Simulation summary

According to optPBE-vdW, SnSiGe2 (Pmc2_1) has a calculated occupied-unoccupied gap of 0.051 eV. According to r2SCAN meta-GGA, Va_Ge (q = 0) (site 2 of 3) in IrGe2 (C2/m) (supercell size: 36 atoms) has an avg. 1NN radial relaxation around the defect (+ outward, − inward) of 0.118 Å and a displacement d_max of the most displaced host atom of 0.262 Å. According to r2SCAN meta-GGA, Co5Pd (P-3m1) has a calculated E_gap of 0.00 eV. At the r2SCAN meta-GGA level, N substituting for O in Sr3CaIrO6 (R-3c) (1 in 24) shows a total spin magnetic moment of the cell of 5 μB and a largest on-site spin moment of 0.665 μB. At the HSE06 hybrid DFT level, Fe_Co in rutile-like CoC4N6 (site fraction 1/4) (remark: doubtful: it includes the strain energy of another functional's geometry) shows an energy of substitution of 0.53 eV. At the GGA-PBEsol level, AgRh5Co6Al4 (Cm) shows a magnetic moment per atom of 0.67 Bohr magnetons per atom. At the mBEEF level, P substituting for As (site 3 of 4) in In2Ga2Al3As7 (Cm) (1 in 14) shows a calculated widest band gap in the vicinity of the Fermi level of 1.314 eV and a calculated occupied-unoccupied gap of 1.314 eV. At the TASK level, a neutral Bi-on-La antisite in La2Pd2Bi (P4/mbm) (30-atom cell) shows a N(E) within ~0.4 eV of E_F of 0.473 states/eV per atom. According to r2SCAN meta-GGA, Li_i (q = 0) in La2Y3LuO9 (P3m1) (supercell size: 45 atoms) has a total spin magnetic moment of the cell of 0.999 μB and a largest on-site spin moment of 0.046 μB. According to DD-RSH-CAM, a neutral Rb vacancy (site 3 of 3) in FrRb3Te2 (P-4m2) (24-atom cell) has a calculated widest band gap in the vicinity of the Fermi level of 2.202 eV, a total spin magnetic moment of the cell of 1 μB and a largest on-site spin moment of 0.158 μB. According to SevenNet-0+D3(BJ) (machine-learned potential), Hg_Ag in AgC4N3 (Ima2) (site fraction 1/4) has an energy of substitution of 0.14 eV. According to GGA-PBEsol, the Sr2Ga2Al(010) surface (C2/m) (4.6 Å thick film) has a WF of 2.54 eV. At the r2SCAN meta-GGA level, Mg3Y3AgZn2 (P-62m) shows a N(E) within ~0.2 eV of E_F of 0.758 states/eV per atom. At the r2SCAN meta-GGA level, CuWO4 (P2_1/c) (remark: not the ground state) shows a largest on-site spin moment of 0.691 μB. In the lab, CuWO4 (P-1) shows an ordered moment of 0.67 μB (for Cu). According to HSE06 hybrid DFT, the Ba8CuGa2(110) surface (C2/m) (10.8 Å thick film) has a calculated E_gap of 0.00 eV. At the GGA-PBEsol level, the Sc2Ga3AlN6(010) surface (Cmmm) (6.4 Å thick film) shows a WF of 3.75 eV.